- Zr2PbCaO6 (space group P4mm): PBE average volume per atom 14.7 A^3/atom
- ZnCaRb2F6 (space group P4/mmm): LDA (remark: doubtful: it includes the strain energy of another functional's geometry) formation energy -3.18 eV atom⁻¹
- In8RhLa2 (space group P4/mmm): PET-OMat-S (machine-learned potential) average volume per atom 25.7 A^3/atom; vs experiment: volume = 24.77 Å³/atom (293 K, diffraction)
- L12 Fe3Ga (space group Pm-3m), +1.5% uniaxial strain along [001]: LDA density of states N(E) averaged over approximately EF ± 0.2 eV 0.642 states/eV per atom, mean carrier speed at the Fermi energy 2.554 10⁵ m/s, spin polarization P close to the Fermi level 1.25 %, maximum atom-resolved spin moment 2.210 Bohr magnetons; vs experiment: unstrained Fe3Ga (Fm-3m): ordered moment = 2.5 μB (for Fe)
- LaCo3B (space group Pm-3m): PBEsol density of states N(E) averaged over approximately EF ± 0.2 eV 0.782 states/eV per atom, spin polarization P close to the Fermi level -33.80 %, maximum atom-resolved spin moment 0.190 Bohr magnetons
- zinc-blende ZnS (space group F-43m), +1.2% biaxial strain in the (001) plane: revPBE directional harmonic mean hole mass ⟨1/mh*⟩⁻¹ 0.377 m_0; vs experiment: unstrained ZnS (zincblende, F-43m): hole mass = 0.59 m_e (300 K)
- MgO2 (space group P4_2/mnm): PBE crystal density 2.647 g/cm³, average nearest-neighbor distance 1.995 Å, unit cell dimension a 4.761 Å, c 3.117 Å, minimum distance from Mg to any other atom 1.995 Å; vs experiment: MgO2 (Pa-3): density = 3.3 g/cm³
- orthorhombic HfSrO3 (space group Pnma): MS2 (remark: doubtful: it includes the strain energy of another functional's geometry) formation energy -3.57 eV atom⁻¹; vs experiment: formation enthalpy = -1784 kJ/mol (298 K, Kubaschewski's thermochemical tables)
- AlGaSb2 (space group P3m1): PBEsol average volume per atom 29.0 A^3/atom
- Sb2Se3, 2D sheet: LDA ionisation energy 5.27 eV
- SnRbCsI6 (space group F-43m), -1.5% biaxial strain in the (111) plane: PBEsol average volume per atom 41.4 A^3/atom
- AlYN2 (space group R-3m): PBEsol directional harmonic mean hole mass ⟨1/mh*⟩⁻¹ 0.442 m_0, Hill-averaged shear modulus GH 109.9 GPa, aggregate Young's modulus Y (VRH) 278.1 GPa, single-crystal elastic constant C11 357.3 GPa, single-crystal elastic constant C12 130.9 GPa